Calculated properties

At the r2SCAN level, InAl₅As₃Sb₃ in P3m1, trigonal shows a lattice constant a of 4.245 Å and a lattice constant c of 20.82 Å.
According to r2SCAN, Mg₃PtPd₂Zn₃ in P6̄2m, hexagonal has a lattice constant a of 7.502 Å and a lattice constant c of 2.872 Å.
According to r2SCAN, Cl at the O position in Ra₂CaPtO₆ in Fm3̄m, cubic (site fraction 1/24) has a lattice constant a of 8.551 Å, a mean distance from the doped site to its nearest neighbour of 2.265 Å and a change in volume per atom of 2.997 %.
At the r2SCAN level, As at the Te position in CdAlSbTe in R3m, rhombohedral (site fraction 1/7) shows a lattice constant a of 4.441 Å, a lattice constant c of 22.11 Å, a mean distance from the doped site to its 4 nearest neighbours of 2.542 Å and a change in volume per atom of -1.609 %.
According to r2SCAN, Sn at the Bi position (site 1 of 2) in Sc₄AsSbBi₂ in P2/m, monoclinic (site fraction 1/8) has a lattice constant a of 7.148 Å, a lattice constant b of 4.103 Å, a lattice constant c of 7.185 Å, a mean distance from the doped site to its 6 nearest neighbours of 2.993 Å and a change in volume per atom of -0.316 %.
According to r2SCAN, Hf at the Ag position in AgAlTe₂ in I4̄2d, tetragonal (site fraction 1/10) has a lattice constant a of 6.387 Å, a lattice constant c of 12.19 Å, a mean distance from the doped site to its 4 nearest neighbours of 2.820 Å and a change in volume per atom of 1.178 %.
At the r2SCAN level, P at the S position in CaAg₂GaS₄ in I4̄2m, tetragonal (site fraction 1/16) shows a lattice constant a of 6.849 Å, a lattice constant c of 7.130 Å, a mean distance from the doped site to its 3 nearest neighbours of 2.418 Å and a change in volume per atom of 0.013 %.
At the r2SCAN level, Cd at the Ga position in Cr₃GaN in R3̄m, rhombohedral (site fraction 1/7) shows a lattice constant a of 5.381 Å, a lattice constant c of 6.591 Å, a mean distance from the doped site to its 12 nearest neighbours of 2.755 Å and a change in volume per atom of 0.912 %.
According to r2SCAN, Hf4PtGa3 in Pmm2 has a lattice constant a of 3.832 Å, a lattice constant b of 3.834 Å and a lattice constant c of 10.17 Å.
At the r2SCAN level, Se substituting for As in CaMn2As2 in P-3m1 (1 in 12) shows a lattice constant a of 4.222 Å, a lattice constant c of 6.959 Å, a mean distance from the doped site to its 4 nearest neighbours of 2.629 Å and a change in volume per atom of -0.238 %.
According to HSE06, PbBiO2Cl in Cmcm has a lattice constant a of 5.648 Å, a lattice constant b of 12.61 Å, a lattice constant c of 5.582 Å, a density of 8.083 g/cm³, a mean distance to the nearest neighbour of 2.476 Å and a shortest distance between two atoms of 2.215 Å. In the lab, PbBiO2Cl (Cmcm) shows a = 5.627, b = 12.425, c = 5.575 Å (diffraction, on the paper's own axes) and a density of 8.16 g/cm³ (perite).
According to r2SCAN, Co2Zr3Si4 in C2/m has a lattice constant a of 9.949 Å, a lattice constant b of 3.869 Å and a lattice constant c of 7.504 Å.
At the r2SCAN level, a substitutional W impurity in Si-III (site fraction 1/64) shows a lattice constant a of 6.644 Å, a mean distance from the doped site to its 4 nearest neighbours of 2.467 Å and a change in volume per atom of -0.139 %.
According to r2SCAN, Se at the As position (site 3 of 3) in GaAl₅As₄Sb₂ in P2, monoclinic (12.5% Se-doped) has a lattice constant a of 5.868 Å, a lattice constant b of 5.876 Å, a lattice constant c of 9.175 Å, a mean distance from the doped site to its 4 nearest neighbours of 2.565 Å and a change in volume per atom of 0.649 %.
At the r2SCAN level, Co at the Ru position in L12 NbRu₃ in Pm3̄m, cubic (16.7% Co-doped) shows a lattice constant a of 3.835 Å, a mean distance from the doped site to its 12 nearest neighbours of 2.712 Å and a change in volume per atom of -2.788 %.
At the r2SCAN level, N at the O position (3-fold site) in M'-type YTaO₄ (12.5% N-doped) shows a lattice constant a of 5.143 Å, a lattice constant b of 5.505 Å, a lattice constant c of 5.330 Å, a mean distance from the doped site to its nearest neighbour of 1.951 Å and a change in volume per atom of 1.654 %.
According to HSE06, CdTlN₃O₆ in R3, rhombohedral has a lattice constant a of 7.717 Å and a lattice constant c of 9.313 Å. When it is measured, a = 7.62 Å (powder X-ray diffraction).
According to HSE06, Ag at the Ti position (site 2 of 2) in La₄Ti₃O₁₂ in R3̄, rhombohedral (site fraction 1/6) has a lattice constant a of 5.574 Å, a lattice constant c of 26.35 Å, a mean distance from the doped site to its 6 nearest neighbours of 2.133 Å and a change in volume per atom of 1.964 %.
At the r2SCAN level, Sb substituting for P (site 1 of 2) in hexagonal ZrP in P63/mmc (1 in 16) shows a lattice constant a of 3.743 Å, a lattice constant c of 12.61 Å, a mean distance from the doped site to its 6 nearest neighbours of 2.784 Å and a change in volume per atom of 2.277 %.
According to r2SCAN, Pb substituting for Ga (next to 6 Ga, 1 Pd and 7 Ru) in Ru5PdGa6 in C2/m (1 in 12) has a lattice constant a of 7.443 Å, a lattice constant b of 12.85 Å, a lattice constant c of 4.291 Å, a mean distance from the doped site to its 14 nearest neighbours of 2.855 Å and a change in volume per atom of 2.940 %.
At the HSE06 level, CuInS₂ in Pna2₁, orthorhombic shows a lattice constant a of 6.811 Å, a lattice constant b of 7.848 Å, a lattice constant c of 6.451 Å, a density of 4.671 g/cm³, a mean distance to the nearest neighbour of 2.374 Å and a shortest distance between two atoms of 2.339 Å. Experimentally, CuInS2 (tetragonal, I-42d) has a density of 4.73 g/cm³.
At the r2SCAN level, Ag substituting for Ir (next to 1 Au and 6 La) in La6Ir2CoAu in R3 (1 in 6) shows a lattice constant a of 7.232 Å, a lattice constant c of 20.15 Å, a mean distance from the doped site to its 7 nearest neighbours of 3.125 Å and a change in volume per atom of 0.193 %.
At the r2SCAN level, Ba2Pt3ZnSi4 in P-4m2 shows a lattice constant a of 4.409 Å and a lattice constant c of 10.16 Å.
At the HSE06 level, Sr at the K position in K₂TiO₃ in Cmcm, orthorhombic (site fraction 1/12) shows a lattice constant a of 10.04 Å, a lattice constant b of 6.930 Å, a lattice constant c of 5.479 Å, a mean distance from the doped site to its 5 nearest neighbours of 2.533 Å and a change in volume per atom of -0.603 %.
According to PBEsol, Cd at the Ag position (next to 9 Ag and 3 Co) in CoAg in P6̄m2, hexagonal (site fraction 1/27) has a lattice constant a of 2.696 Å, a lattice constant c of 13.08 Å, a mean distance from the doped site to its 12 nearest neighbours of 2.779 Å and a change in volume per atom of 0.312 %.
At the r2SCAN level, Ge substituting for Ga (site 1 of 2) in Ga4Al3P7 in Imm2 (1 in 8) shows a lattice constant a of 3.880 Å, a lattice constant b of 26.97 Å, a lattice constant c of 5.471 Å, a mean distance from the doped site to its 4 nearest neighbours of 2.404 Å and a change in volume per atom of 0.267 %.
According to r2SCAN, Sr₃MgP in Pm3̄m, cubic has a lattice constant a of 5.920 Å.
At the r2SCAN level, V2W5 in C2/m shows a lattice constant a of 9.846 Å, a lattice constant b of 3.115 Å, a lattice constant c of 6.959 Å, a density of 16.05 g/cm³, a mean distance to the nearest neighbour of 2.685 Å and a β of the conventional cell of 98.08 °.
According to r2SCAN, W at the Nb position in Heusler NbCo₂Al in Fm3̄m, cubic (site fraction 1/8) has a lattice constant a of 5.927 Å, a mean distance from the doped site to its 8 nearest neighbours of 2.530 Å and a change in volume per atom of -0.402 %.
At the r2SCAN level, full-Heusler ScPd₂Pb shows a lattice constant a of 6.647 Å. Experiment gives it a = 6.63 Å (powder X-ray diffraction).
At the r2SCAN level, Au substituting for Cd in BeCdSi2As4 in I-4 (1 in 4) shows a lattice constant a of 5.550 Å, a lattice constant c of 11.00 Å, a mean distance from the doped site to its 4 nearest neighbours of 2.520 Å and a change in volume per atom of -0.915 %.
At the r2SCAN level, La at the Sr position (12-fold site) in Ba₁₁Sr₃ in C2/m, monoclinic (site fraction 1/6) shows a lattice constant a of 22.16 Å, a lattice constant b of 18.65 Å, a lattice constant c of 4.383 Å, a mean distance from the doped site to its 12 nearest neighbours of 4.312 Å and a change in volume per atom of -2.367 %.